Compound, Symmetry, Case, Theory, Remark, Result, observed
half-Heusler TaPtGa, -, temperature: 300, r2SCAN, -, lattice thermal conductivity in its best direction at 300 K by the Boltzmann equation in r2SCAN 30.41 W/(m K); mean lattice thermal conductivity with one isotope of each element at 300 K by the Boltzmann equation in r2SCAN 30.89 W/(m K); share of the heat-carrying phonons' scattering that is by four-phonon collisions at 300 K by the Boltzmann equation in r2SCAN 5.0 %; free path beyond which half of the heat is carried at 300 K by the Boltzmann equation in r2SCAN 86.6 nm; lattice thermal conductivity along a at 300 K by the Boltzmann equation in r2SCAN 30.41 W/(m K); lattice thermal conductivity along b at 300 K by the Boltzmann equation in r2SCAN 30.41 W/(m K), -
Be2AuAlO4, P-3m1, temperature: 300, r2SCAN, -, lattice thermal conductivity in its best direction at 300 K by the Boltzmann equation in r2SCAN 71.84 W/(m K); mean lattice thermal conductivity with one isotope of each element at 300 K by the Boltzmann equation in r2SCAN 54.53 W/(m K); share of the heat-carrying phonons' scattering that is by four-phonon collisions at 300 K by the Boltzmann equation in r2SCAN 5.4 %; free path beyond which half of the heat is carried at 300 K by the Boltzmann equation in r2SCAN 37.0 nm; lattice thermal conductivity along a at 300 K by the Boltzmann equation in r2SCAN 71.84 W/(m K); lattice thermal conductivity along b at 300 K by the Boltzmann equation in r2SCAN 71.84 W/(m K), -
KBa3VAs4, P-43n, temperature: 300, r2SCAN, -, lattice thermal conductivity in its best direction at 300 K by the Boltzmann equation in r2SCAN 0.76 W/(m K); mean lattice thermal conductivity with one isotope of each element at 300 K by the Boltzmann equation in r2SCAN 0.76 W/(m K); share of the heat-carrying phonons' scattering that is by four-phonon collisions at 300 K by the Boltzmann equation in r2SCAN 3.7 %; free path beyond which half of the heat is carried at 300 K by the Boltzmann equation in r2SCAN 39.0 nm; lattice thermal conductivity along a at 300 K by the Boltzmann equation in r2SCAN 0.76 W/(m K); lattice thermal conductivity along b at 300 K by the Boltzmann equation in r2SCAN 0.76 W/(m K), -
Be3SiAs2Se2, P-4m2, "temperature: 300, grain: 20", r2SCAN, -, lattice thermal conductivity in its best direction at 300 K by the Boltzmann equation in r2SCAN 90.45 W/(m K); mean lattice thermal conductivity with one isotope of each element at 300 K by the Boltzmann equation in r2SCAN 120.75 W/(m K); share of the heat-carrying phonons' scattering that is by four-phonon collisions at 300 K by the Boltzmann equation in r2SCAN 8.6 %; free path beyond which half of the heat is carried at 300 K by the Boltzmann equation in r2SCAN 155.6 nm; lattice thermal conductivity along a at 300 K by the Boltzmann equation in r2SCAN 90.45 W/(m K); lattice thermal conductivity along b at 300 K by the Boltzmann equation in r2SCAN 90.45 W/(m K), -
KTaO3, Pm-3m, "temperature: 300, grain: 20", r2SCAN, -, lattice thermal conductivity in its best direction at 300 K by the Boltzmann equation in r2SCAN 9.92 W/(m K); mean lattice thermal conductivity with one isotope of each element at 300 K by the Boltzmann equation in r2SCAN 9.97 W/(m K); share of the heat-carrying phonons' scattering that is by four-phonon collisions at 300 K by the Boltzmann equation in r2SCAN 26.0 %; free path beyond which half of the heat is carried at 300 K by the Boltzmann equation in r2SCAN 6.0 nm; lattice thermal conductivity along a at 300 K by the Boltzmann equation in r2SCAN 9.92 W/(m K); lattice thermal conductivity along b at 300 K by the Boltzmann equation in r2SCAN 9.92 W/(m K), "thermal conductivity = 13.4 W/(m K) (300 K, 3-omega)"
Cu2HfSe3, C2/m, temperature: 300, r2SCAN, -, lattice thermal conductivity in its best direction at 300 K by the Boltzmann equation in r2SCAN 1.72 W/(m K); mean lattice thermal conductivity with one isotope of each element at 300 K by the Boltzmann equation in r2SCAN 1.34 W/(m K); share of the heat-carrying phonons' scattering that is by four-phonon collisions at 300 K by the Boltzmann equation in r2SCAN 20.4 %; free path beyond which half of the heat is carried at 300 K by the Boltzmann equation in r2SCAN 36.7 nm; lattice thermal conductivity along a at 300 K by the Boltzmann equation in r2SCAN 1.34 W/(m K); lattice thermal conductivity along b at 300 K by the Boltzmann equation in r2SCAN 1.72 W/(m K), -
ZnAlGeN3, C222, temperature: 300, r2SCAN, -, lattice thermal conductivity in its best direction at 300 K by the Boltzmann equation in r2SCAN 68.21 W/(m K); mean lattice thermal conductivity with one isotope of each element at 300 K by the Boltzmann equation in r2SCAN 70.33 W/(m K); share of the heat-carrying phonons' scattering that is by four-phonon collisions at 300 K by the Boltzmann equation in r2SCAN 2.6 %; free path beyond which half of the heat is carried at 300 K by the Boltzmann equation in r2SCAN 387.1 nm; lattice thermal conductivity along a at 300 K by the Boltzmann equation in r2SCAN 68.21 W/(m K); lattice thermal conductivity along b at 300 K by the Boltzmann equation in r2SCAN 55.74 W/(m K), -
MnGeO4, Cmmm, "temperature: 300, grain: 20", r2SCAN, without scattering by spins, lattice thermal conductivity in its best direction at 300 K by the Boltzmann equation in r2SCAN 65.57 W/(m K); mean lattice thermal conductivity with one isotope of each element at 300 K by the Boltzmann equation in r2SCAN 46.93 W/(m K); lattice thermal conductivity along a at 300 K by the Boltzmann equation in r2SCAN 39.46 W/(m K); lattice thermal conductivity along b at 300 K by the Boltzmann equation in r2SCAN 31.13 W/(m K); lattice thermal conductivity along c at 300 K by the Boltzmann equation in r2SCAN 65.57 W/(m K), -
NaMnAs, P4/nmm, temperature: 300, r2SCAN, without scattering by spins, lattice thermal conductivity in its best direction at 300 K by the Boltzmann equation in r2SCAN 5.50 W/(m K); mean lattice thermal conductivity with one isotope of each element at 300 K by the Boltzmann equation in r2SCAN 4.47 W/(m K); lattice thermal conductivity along a at 300 K by the Boltzmann equation in r2SCAN 5.50 W/(m K); lattice thermal conductivity along b at 300 K by the Boltzmann equation in r2SCAN 5.50 W/(m K); lattice thermal conductivity along c at 300 K by the Boltzmann equation in r2SCAN 2.41 W/(m K), -
KSnSb, P63mc, -, r²SCAN+rVV10, -, lattice thermal conductivity in its best direction at 300 K by the Boltzmann equation in r2SCAN 2.73 W/(m K), -
InAl3Sb4, P-43m, -, r²SCAN+rVV10, -, lattice thermal conductivity in its best direction at 300 K by the Boltzmann equation in r2SCAN 20.96 W/(m K), -
argutite (germanium dioxide), -, -, r2SCAN, -, lattice thermal conductivity in its best direction at 300 K by the Boltzmann equation in r2SCAN 62.27 W/(m K), -
InGa2N3, Imm2, temperature: 300, r²SCAN+rVV10, -, lattice thermal conductivity in its best direction at 300 K by the Boltzmann equation in r2SCAN 100.21 W/(m K); mean lattice thermal conductivity with one isotope of each element at 300 K by the Boltzmann equation in r2SCAN 92.87 W/(m K); share of the heat-carrying phonons' scattering that is by four-phonon collisions at 300 K by the Boltzmann equation in r2SCAN 4.4 %; free path beyond which half of the heat is carried at 300 K by the Boltzmann equation in r2SCAN 224.4 nm; lattice thermal conductivity along a at 300 K by the Boltzmann equation in r2SCAN 75.21 W/(m K); lattice thermal conductivity along b at 300 K by the Boltzmann equation in r2SCAN 100.21 W/(m K), -
ZnThN2, Pnma, -, r2SCAN, -, lattice thermal conductivity in its best direction at 300 K by the Boltzmann equation in r2SCAN 7.66 W/(m K), -
CuZn2GaSe4, I-4, temperature: 300, r2SCAN, -, lattice thermal conductivity in its best direction at 300 K by the Boltzmann equation in r2SCAN 9.50 W/(m K); mean lattice thermal conductivity with one isotope of each element at 300 K by the Boltzmann equation in r2SCAN 9.55 W/(m K); share of the heat-carrying phonons' scattering that is by four-phonon collisions at 300 K by the Boltzmann equation in r2SCAN 12.9 %; free path beyond which half of the heat is carried at 300 K by the Boltzmann equation in r2SCAN 164.4 nm; lattice thermal conductivity along a at 300 K by the Boltzmann equation in r2SCAN 9.50 W/(m K); lattice thermal conductivity along b at 300 K by the Boltzmann equation in r2SCAN 9.50 W/(m K), -
HgZnSn2P4, I-42m, temperature: 300, r²SCAN+rVV10, -, lattice thermal conductivity in its best direction at 300 K by the Boltzmann equation in r2SCAN 9.75 W/(m K); mean lattice thermal conductivity with one isotope of each element at 300 K by the Boltzmann equation in r2SCAN 9.66 W/(m K); share of the heat-carrying phonons' scattering that is by four-phonon collisions at 300 K by the Boltzmann equation in r2SCAN 21.8 %; free path beyond which half of the heat is carried at 300 K by the Boltzmann equation in r2SCAN 72.6 nm; lattice thermal conductivity along a at 300 K by the Boltzmann equation in r2SCAN 9.75 W/(m K); lattice thermal conductivity along b at 300 K by the Boltzmann equation in r2SCAN 9.75 W/(m K), -
Al4Ge3O12, C2/m, temperature: 300, r2SCAN, -, lattice thermal conductivity in its best direction at 300 K by the Boltzmann equation in r2SCAN 36.70 W/(m K); mean lattice thermal conductivity with one isotope of each element at 300 K by the Boltzmann equation in r2SCAN 23.81 W/(m K); share of the heat-carrying phonons' scattering that is by four-phonon collisions at 300 K by the Boltzmann equation in r2SCAN 2.3 %; free path beyond which half of the heat is carried at 300 K by the Boltzmann equation in r2SCAN 61.6 nm; lattice thermal conductivity along a at 300 K by the Boltzmann equation in r2SCAN 17.12 W/(m K); lattice thermal conductivity along b at 300 K by the Boltzmann equation in r2SCAN 36.70 W/(m K), -
Ba2AuP, I41/amd, -, r²SCAN+rVV10, -, lattice thermal conductivity in its best direction at 300 K by the Boltzmann equation in r2SCAN 1.94 W/(m K), -
InI3, Fddd, -, r2SCAN, -, lattice thermal conductivity in its best direction at 300 K by the Boltzmann equation in r2SCAN 0.77 W/(m K), -
KNa3InGa3BiSb15, Pm, -, r²SCAN+rVV10, -, lattice thermal conductivity in its best direction at 300 K by the Boltzmann equation in r2SCAN 1.28 W/(m K), -
CsNaSn2Sb2, R-3m, -, r²SCAN+rVV10, -, lattice thermal conductivity in its best direction at 300 K by the Boltzmann equation in r2SCAN 1.18 W/(m K), -
Lu4C3, I-43d, temperature: 300, r2SCAN, -, lattice thermal conductivity in its best direction at 300 K by the Boltzmann equation in r2SCAN 5.25 W/(m K); mean lattice thermal conductivity with one isotope of each element at 300 K by the Boltzmann equation in r2SCAN 5.28 W/(m K); share of the heat-carrying phonons' scattering that is by four-phonon collisions at 300 K by the Boltzmann equation in r2SCAN 20.8 %; free path beyond which half of the heat is carried at 300 K by the Boltzmann equation in r2SCAN 10.6 nm; lattice thermal conductivity along a at 300 K by the Boltzmann equation in r2SCAN 5.25 W/(m K); lattice thermal conductivity along b at 300 K by the Boltzmann equation in r2SCAN 5.25 W/(m K), -
Cu6TaNbTe8, F-43m, temperature: 300, r2SCAN, -, lattice thermal conductivity in its best direction at 300 K by the Boltzmann equation in r2SCAN 4.39 W/(m K); mean lattice thermal conductivity with one isotope of each element at 300 K by the Boltzmann equation in r2SCAN 4.45 W/(m K); share of the heat-carrying phonons' scattering that is by four-phonon collisions at 300 K by the Boltzmann equation in r2SCAN 7.1 %; free path beyond which half of the heat is carried at 300 K by the Boltzmann equation in r2SCAN 85.1 nm; lattice thermal conductivity along a at 300 K by the Boltzmann equation in r2SCAN 4.39 W/(m K); lattice thermal conductivity along b at 300 K by the Boltzmann equation in r2SCAN 4.39 W/(m K), -
germanium, -, -, r2SCAN, -, lattice thermal conductivity in its best direction at 300 K by the Boltzmann equation in r2SCAN 62.39 W/(m K), -